SrBi5 in P4/mmm by DFT (r2SCAN) => ΔHf -0.3 eV atom⁻¹
CaAs2O6 in P-31m by DFT (r2SCAN) => ΔHf -1.9 eV atom⁻¹
Pb4CdTe5 in R-3m, No. 166 by r2SCAN+rVV10 => ΔHf -0.5 eV atom⁻¹
Hf2GeTe2 in R3m, No. 160 by r2SCAN+rVV10 => ΔHf -0.8 eV atom⁻¹
Cd5Si5Sb2As8 in C2 by DFT (r2SCAN) => ΔHf -0.1 eV atom⁻¹
PtTeICl in P21/m, No. 11 by optB86b-vdW => ΔHf -0.5 eV atom⁻¹
SrCoO2 in Cmmm, No. 65 by DFT (r2SCAN) => ΔHf -2.1 eV atom⁻¹
ThHfN2F2 in P21, No. 4 by hybrid DFT (HSE06) => ΔHf -2.8 eV atom⁻¹
Rb2Na2BeP2 in R-3m by DFT (r2SCAN) => ΔHf -0.5 eV atom⁻¹
Y4CdCl12 in C2/m, No. 12 by r2SCAN+rVV10 => ΔHf -2.5 eV atom⁻¹
LiY2Ti2O5S2 in Immm, No. 71 by DFT (r2SCAN) => ΔHf -3.0 eV atom⁻¹
ScRhPdSn in F-43m by DFT (r2SCAN) => ΔHf -0.9 eV atom⁻¹
CaBe2Si2 in I4/mmm, No. 139 by DFT (PBEsol) => ΔHf -0.3 eV atom⁻¹
BiTeBr in P3m1 by HSE06+D3 => ΔHf -0.5 eV atom⁻¹; vs measured: formation enthalpy = -127.2 kJ/mol (298 K, from decomposition vapour pressure data)
La2ThO4Te in P4/mmm, No. 123 by hybrid DFT (HSE06) => ΔHf -3.5 eV atom⁻¹
Zr2Ni3Si4 in Cmce, No. 64 by DFT (r2SCAN) => ΔHf -0.8 eV atom⁻¹